At the r²SCAN level, tetragonal BaIn3Zn [I4mm] shows an interband part of Im ε(ω) at a photon energy of 3 eV of 14 and an interband part of Im ε(ω) at a photon energy of 5 eV of 4.2. At the r²SCAN+SOC level, C6H8N4O2 [P21/c] shows a spin-orbit-induced spin splitting in the valence band of 0.00 meV, a k-linear spin-splitting coefficient of the valence band of 0.00 eV Å, a spin-orbit-induced spin splitting in the conduction band of 0.00 meV and a spin-splitting strength α in the conduction band of 0.00 eV Å. At the r²SCAN level, orthorhombic AsCa2Pd8 [Amm2] shows a modulus of the arsenic nuclear quadrupole coupling e²Qq/h of 54.1 MHz and an As NQR frequency ν_NQR (highest line) of 28.9 MHz. At the r²SCAN level, monoclinic C2V3 [P21/m] shows a vanadium 3d density of states at the Fermi energy per eV per vanadium atom of 1.01 and a carbon 2p density of states at the Fermi energy per eV per carbon atom of 0.071. According to r²SCAN+rVV10 shifted to the HSE06 gap, tetragonal AgBr5K4 [I4] has a long-wavelength limit of the optical refractive index n_∞ of 1.70, an optical permittivity ε_opt of 2.88, a n(589 nm) of 1.73, a birefringence in the long-wavelength limit of 0.006, a Δn at 589 nm of 0.005 and an Abbe's number of 33. According to r²SCAN+rVV10, C19H15NO2 [P-1] has an energy above the ground-state hull of 185 meV atom⁻¹, a crystal binding energy relative to isolated atoms of 5.29 eV per atom and a volumetric mass density of 1.40 g/cm³. According to r²SCAN+rVV10, tetragonal PuRbSe4 [P4/nbm] has a maximum integrated spin magnetization within an atomic sphere of 4.82 μB. According to HSE, monoclinic Sb3Se6Sn [P21/m] has a theoretical energy gap including spin-orbit interaction of 0.00 eV. At the r²SCAN+U level, Cs3PuBr6 [P21/c] shows a n(Cs 5p) per atom summed over filled states of 6.0, an occupied Cs 5p band center relative to the valence band maximum of -7.56 eV, a n(Pu 6d) per atom summed over filled states of 1.9, a n(Pu 5f) per atom summed over filled states of 5.2, an occupied Pu 5f band center relative to the valence band maximum of -0.55 eV and a n(Br 4p) per atom summed over filled states of 5.5. According to r²SCAN+rVV10, Ca4SnSe5 [C2/m] has a theoretical VBM–CBM gap of 2.1 eV. As measured, Sn0.2Ca0.8Se (alloy, Fm-3m) has a band gap of 2.0 eV (film). At the r²SCAN level, VMnIrZn [F-43m] shows a colour parameter L* of 76, a CIELAB red-green coordinate a* of -3, a b* of 0.00 and a CIELAB chroma of 3. At the r²SCAN level, cubic IrNbNi4 [F-43m] shows a magnetisation μ_0M of 0.28 T and a DOS spin polarization at E_F of -11 %. According to r²SCAN+rVV10, tetragonal Cl4OOs [I4/m] has a magnetic moment per atom of 0.0 μB/atom. According to r²SCAN+U shifted to the HSE06 gap, tetragonal AlO6Sr2W [I4/mmm] has a RI at 589 nm (polarization ⊥ c) of 2.20 and a RI at 589 nm (along c) of 2.23. According to r²SCAN, La4Ti3O12 [P-1] has an average partial charge on lanthanum by Bader partitioning of 2.16 e, an average partial charge on titanium by Bader partitioning of 2.30 e and an average partial charge on oxygen by Bader partitioning of -1.30 e. According to r²SCAN, KLi2PS4 [I-42m] has a n(K 3p) per atom summed over filled states of 6.0, an occupied K 3p band center relative to the valence band maximum of -12.43 eV, a n(P 3p) per atom summed over filled states of 2.8, a n(S 3p) per atom summed over filled states of 4.9 and an occupied S 3p band center relative to the valence band maximum of -1.87 eV. According to r²SCAN+U, tetragonal CeCu2O10RuSr2Y [I4mm] has a n(Cu 3d) per atom summed over filled states of 9.2, an occupied Cu 3d band center relative to the valence band maximum of -3.92 eV, a n(Ru 4d) per atom summed over filled states of 5.6, an occupied Ru 4d band center relative to the valence band maximum of -5.03 eV, a n(O 2p) per atom summed over filled states of 5.0 and an occupied O 2p band center relative to the valence band maximum of -3.11 eV. At the r²SCAN level, cubic O8Ra6Th [Fm-3m] shows a DOS effective mass m_d* of the conduction band of 0.48 mₑ, a N_c at 300 K of 8.3e+18 cm^-3, a splitting between the lowest and second-lowest conduction bands of 0.34 eV, a m_h* of 1.1 mₑ, a m_dh* of 3.5 mₑ and a valence-band effective DOS at 300 K of 1.6e+20 cm^-3. At the r²SCAN level, tetragonal Pd8Zr [I4/mmm] shows a Zr-site V_zz of -0.43 ×10²¹ V/m², a (V_xx − V_yy)/V_zz at the Zr site of 0.00, a modulus of the zirconium nuclear quadrupole coupling e²Qq/h of 1.82 MHz and a Zr NQR frequency ν_NQR (highest line) of 0.546 MHz. At the r²SCAN+rVV10 level, rhombohedral Ba3La3MgSe8 [R-3m] shows a R at λ = 450 nm of 21 %, a R at λ = 550 nm of 16 %, a R at λ = 633 nm of 15 % and a R at λ = 650 nm of 15 %. According to r²SCAN, tetragonal CaGe3Ni [I4mm] has a plasma frequency of 4.69 eV, an rms Fermi velocity ⟨v_F²⟩^(1/2) of 6.74 ×10⁵ m/s, a ρλ of 16.3 ×10⁻¹⁶ Ω m², a lowest plasma frequency ω_p of 4.23 eV, a maximum plasma energy ħω_p of 4.91 eV and a product of bulk resistivity and mean free path (ρ_0λ) along the optimal axis of 15.5 ×10⁻¹⁶ Ω m². According to r²SCAN+rVV10, orthorhombic AuCsS [Cmcm] has a rate of change of the band gap with pressure of -22.1 meV/GPa, a theoretical ∂E_g/∂(ln V) of 0.42 eV, a theoretical volume deformation potential of the minimum direct band gap of 0.36 eV and a B of 19.1 GPa. At the r²SCAN level, monoclinic C3Si3V4Zr2 [C2/c] shows a cell volume per atom of 12 Å³/atom. At the r²SCAN level, monoclinic As5GeSc6 [C2/m] shows a R at λ = 450 nm of 40 %, a R at λ = 550 nm of 39 %, a R at λ = 633 nm of 37 % and a R at λ = 650 nm of 37 %.